DFT results

We ran LDA on PSbZn3 (Pmm2, #25) ((001) biaxial strain, ε = -1.2%) and found that its calculated energy band gap is 0.00 eV.
When BN (P-6m2, #187) is calculated with HSE03, the calculated energy band gap is 5.43 eV. In experiments on it, the optical gap is 6.04 eV (deep-UV cryogenic micro-photoluminescence of the exciton).
We ran LDA on ordered Ba0.5Ca0.5HfO3 (I4mm, #107) and found that its lattice parameter a is 5.756 Å, its c-axis lattice parameter is 8.292 Å, its density ρ is 7.621 g/cm^3 and its average distance from each atom to its closest neighbor is 2.131 Å.
We ran PBE+D4 on Zn4SbB3O10 (Cm) (on the lattice of Cd4SbB3O10) and found that its CBM effective mass is 0.96 mₑ.
When zinc-blende InAs (F-43m) is calculated with PET-MAD-S 1.6 (machine-learned potential), the Voigt–Reuss–Hill shear modulus is 23.46 GPa, the Young's modulus (Voigt–Reuss–Hill average) is 61.63 GPa and the E − EWZ is -4.02 meV/atom. Experimentally, it has a shear modulus of 29.5 GPa (isotropic average of measured elastic constants) and a Young's modulus of 74 GPa.
We ran MACE-MPA-0 (machine-learned potential) on ordered Ge0.75Si0.25O2 (R-3, #148) (under uniaxial strain of +1.6% in the [1-100] direction) and found that its elastic strain energy is 2.626 meV/atom and its σ (uniaxial, tension positive) is 6.031 GPa.
We ran r2SCAN on Fe2Ni (I4/mmm, #139) and found that its magnetic moment is 2.08 Bohr magnetons per atom.
When inverse perovskite Ca3OSn is calculated with r2SCAN+rVV10, the atomic volume is 22.3 Å³ per atom. As measured, it has a volume of 22.59 Å³/atom (diffraction).